First-principles data

[r²SCAN+rVV10] Sn4As2Se (R-3m): E_form = -0.2 eV atom⁻¹
[DFT (r2SCAN)] GeBAsO6 (Cc): E_form = -1.8 eV atom⁻¹
[revTPSS] YMnCo4 (F-43m): E_form = -0.1 eV atom⁻¹
[r²SCAN+rVV10] MnRu2Se5 (Pca21): E_form = -0.6 eV atom⁻¹
[DFT (r2SCAN)] Ag3InHfO5 (Cm): E_form = -1.6 eV atom⁻¹
[DFT (r2SCAN)] Be2SiO4 (Pnma), no spin: E_form = -2.9 eV atom⁻¹; vs expt.: Be2SiO4 (R-3): formation enthalpy = -2117 kJ/mol, or -3.134 eV/atom (298 K, NIST-JANAF thermochemical tables)
[DFT (r2SCAN)] Y4MgIrSi2 (I4/mcm): E_form = -0.7 eV atom⁻¹
[r²SCAN+rVV10] HgPdSe2 (P42/mmc): E_form = -0.2 eV atom⁻¹
[DFT (r2SCAN)] Ti3Mo2C3N2 (P63/mmc): E_form = -1.1 eV atom⁻¹
[DFT (r2SCAN)] YV4S8 (P63/mmc): E_form = -1.4 eV atom⁻¹
[r²SCAN+U] SrBiFe3O7 (P21): E_form = -1.9 eV atom⁻¹
[DFT-PBEsol] Ca3Fe2B4C4AsP (Aea2): E_form = -0.5 eV atom⁻¹
[DFT (r2SCAN)] VCoSb (F-43m): E_form = -0.2 eV atom⁻¹
[hybrid DFT (HSE06)] LuBi2Pa3O12 (C2/m): E_form = -3.1 eV atom⁻¹
[DFT (r2SCAN)] CrNi2Ir (P4/nmm): E_form = -0.1 eV atom⁻¹
[HSE06+D3] ZnGa(CN2)N (P-421m): E_form = -0.2 eV atom⁻¹
[r²SCAN+U] MnAuF3 (P1): E_form = -2.2 eV atom⁻¹
[r²SCAN+rVV10] SnMoN2 (P-6m2): E_form = -0.1 eV atom⁻¹
[DFT (r2SCAN)] Ca2RhO4 (I4/mmm): E_form = -2.2 eV atom⁻¹
[DFT (r2SCAN)] Ni2In-type CaF2 (P63/mmc): E_form = -4.1 eV atom⁻¹; vs expt.: CaF2 (fluorite, Fm-3m): formation enthalpy = -1219.6 kJ/mol (298.15 K)
[r²SCAN+rVV10] Ge2Bi5 (Pmna): E_form = 0.0 eV atom⁻¹
[DFT (r2SCAN)] FeCo4Ga (C2/m): E_form = -0.1 eV atom⁻¹
[r²SCAN+U] orthorhombic perovskite NdCoO3: E_form = -2.5 eV atom⁻¹
[DFT (r2SCAN)] Nb2V5BeSiB4 (P4/mcc): E_form = -0.7 eV atom⁻¹
[r²SCAN+U] LaMnRhO4 (P-1): E_form = -2.3 eV atom⁻¹
[hybrid DFT (HSE06)] Sr2V3O9 (Cc): E_form = -2.8 eV atom⁻¹
[r²SCAN+rVV10] ordered AlSb0.5As0.5 (P-4m2): E_form = -0.4 eV atom⁻¹
[DFT (r2SCAN)] LiAg6Ni4O12 (P2/m): E_form = -0.7 eV atom⁻¹
[hybrid DFT (HSE06)] Hf2NbO6 (P21/c): E_form = -3.3 eV atom⁻¹
[r²SCAN+rVV10] RuAu3P3 (P-1): E_form = -0.2 eV atom⁻¹
[DFT (r2SCAN)] LiMn2Ga (P4/mmm): E_form = -0.1 eV atom⁻¹
[r²SCAN+rVV10] CsBaBi (Pnma): E_form = -0.9 eV atom⁻¹